DFT results

Calculations on Ti2PtAl3 (R-3m) with PBEsol+SOC yield a computed band-gap energy of 0.0 eV.

Calculations on Cs2PtSb2 (Cmcm) with TASK (remark: doubtful) yield a hole eff. mass (directional harmonic avg.) of 1.623 m0.

Calculations on Sc4CSeS2 (Cccm) with DFT-r2SCAN yield a mean atomic volume of 17 Å³ per atom.

Calculations on Bi2SbGaS6 (R3m) (at 6 GPa) with r2SCAN+D3(BJ) (remark: doubtful: the gap is so narrow that the bands may be inverted) yield a hole eff. mass (directional harmonic avg.) of 0.268 m0.

With DFT (LDA), we obtain for Y3CoAl3Si2 (P-62m) (remark: doubtful: it includes the strain energy of another functional's geometry) a formation energy from the elements of -0.8 eV/atom.

With MACE-MPA-0 (machine-learned potential), we obtain for RuPd5 (C2/m) (+1.6% uniaxial strain parallel to [100]) a strain energy E_s of 2.014 meV per atom and a tension-positive uniaxial stress of 2.654 GPa.

With BEEF-vdW, we obtain for LuTaS4 (P2/m) a formation energy from the elements of -1.4 eV/atom.

Calculations on TaP (I41md) (-2% uniaxial strain along [001]) with DFT-r2SCAN yield a strain energy E_s of 4.685 meV per atom and a tension-positive uniaxial stress of -5.114 GPa.

Calculations on PtAgCuAl5 (P3m1) with MACE-MPA-0 (machine-learned potential) yield a formation energy from the elements of -0.3 eV/atom.

With DFT (LDA), we obtain for bromoform (CHBr3) (P63) (at 4 GPa) a computed minimum direct band gap of 3.012 eV.

Calculations on C4H12CuN2O6 (C2/c) with TM yield a maximum local spin moment of 0.632 μ_B.

Experiment gives C28H14Cl2N4 (P-1) a volume of 11.19 Å³/atom (274 K, diffraction). Calculations on C28H14Cl2N4 (P-1) with r2SCAN+D3(BJ) yield a mean atomic volume of 11 Å³ per atom.

Calculations on Ba3Lu2Se6 (I4/mmm) with vdW-DF2 (remark: doubtful: it includes the strain energy of another functional's geometry) yield a formation energy from the elements of -2.1 eV/atom.

With GLLB-SC, we obtain for ordered RbTe0.75Se0.25 (Pm) a computed minimum direct band gap of 2.043 eV.

With DFT-HSE06, we obtain for SnHg3S4 (P-43m) a mean atomic volume of 28 Å³ per atom.

Calculations on SrGeTe2 (P4/mmm) with optB88-vdW (remark: doubtful: it includes the strain energy of another functional's geometry) yield a formation energy from the elements of -0.9 eV/atom.

Calculations on MgZrRuRh (P-42m) with DFT (LDA) yield an electronic DOS in a window of about ±0.4 eV centered on the Fermi energy of 0.533 states/eV per atom.

Calculations on MnAl6Si2 (P-62m) with MACE-MPA-0 (machine-learned potential) yield a Hill shear modulus of 26.75 GPa, a VRH Young's modulus of 72.73 GPa, an elastic modulus C11 of 128.7 GPa, an elastic modulus C12 of 69.82 GPa, an elastic modulus C13 of 75.67 GPa and an elastic modulus C33 of 90.02 GPa.

Calculations on ordered In0.8Al0.2P0.8As0.2 (R3m) (-2% isotropic strain within the (11-20) plane) with DFT-PBEsol yield a mean atomic volume of 24 Å³ per atom.

Calculations on Pt3Ir2Al (Cmmm) with HISS yield an electronic DOS in a window of about ±0.4 eV centered on the Fermi energy of 0.600 states/eV per atom.

With DFT-HSE06, we obtain for beta-trilithium nitride a computed minimum direct band gap of 3.368 eV and a hole eff. mass (directional harmonic avg.) of 1.105 m0.

In experiments on C28H10F8S4 (P21/c), a = 6.258 Å (single crystal, 153 K, single-crystal X-ray diffraction, on the paper's own axes). Calculations on C28H10F8S4 (P21/c) with HSE06+D3 yield a lattice constant a of 6.258 angstrom, a lattice parameter b of 5.110 angstrom, a c-axis lattice parameter of 36.94 angstrom, a density of 1.779 g cm⁻³, an average nearest-neighbor distance of 1.274 angstrom and a conventional unit-cell parameter β of 98.02 degrees.

Calculations on Ca4Zr3O10 (I4/mmm) with DFT (LDA) yield a hole eff. mass (directional harmonic avg.) of 1.335 m0.

With WC, we obtain for KNaPo (P4/nmm) an onset of the high-absorption region (α ≥ 10/μm) of 2.437 eV, a reflectance (589 nm) of 21.75 %, a n at 589 nm of 2.702, a k (589 nm) of 0.329, a n at 193 nm of 0.789 and a k (193 nm) of 1.469.